Computed values

When hexagonal ILi (shear strain of +1.5% between the [11-20] and [0001] directions) is calculated with WC, the computed band gap is 4.3 eV. When ILi (P63mc) is measured, the optical gap is 6.12 eV (film, exciton spectrum).

When BN in P-6m2 is calculated with HSE03, the computed band gap is 5.4 eV. Measurements on BN (P-6m2) find an optical gap of 6.04 eV (deep-UV cryogenic micro-photoluminescence of the exciton).

When SrGaGeH in P3m1 is calculated with PBE0@PBE, the computed band gap is 1.6 eV.

We ran GGA-PBE on rock-salt CsH in Fm-3m and found that its computed band gap is 2.4 eV. When CsH (Fm-3m) is measured, the band gap is 4.4 eV (at zero pressure).

When wurtzite BP ((11-20) biaxial strain, ε = -3.6%) is calculated with GFN1-xTB (tight binding), the computed band gap is 2.1 eV. Measurements on unstrained BP (zinc blende, F-43m) find a band gap of 2.0 eV.

When Ag2BC2 in I4/mmm (in the Sc2BC2 lattice) is calculated with vdW-DF-C09, the computed band gap is 0.0 eV.

We ran DFT-LDA on 3C-SiC in F-43m and found that its computed band gap is 1.3 eV. In the lab, it shows a band gap of 2.2 eV (β (cubic, diamond-type)).

When vacancy-ordered double perovskite Cl6Cs2Te in Fm-3m is calculated with HSE06@PBE, the computed band gap is 3.5 eV. Experimentally, it has an optical gap of 2.51 eV (powder, optical absorption edge).